Within SevenNet-l3i5+D3(BJ) (machine-learned potential), monoclinic HfSi3O8 (C2) is found to have a formation energy of -2.90 eV/atom.
FeAl (Pm-3m) (+1.6% biaxial strain in the (001) plane) was studied in DFT-r2SCAN, where its electronic density of states near the Fermi level (within about 0.2 eV) equals 1.101 states/eV per atom, its ⟨v_F⟩ equals 3.270 10⁵ m/s, its electron spin polarization in an energy window around E_F equals -67.15 % and its largest local magnetic moment (spin contribution) equals 2.129 μB. Experiment gives unstrained FeAl (Pm-3m) an ordered moment of 0 μB (for Fe).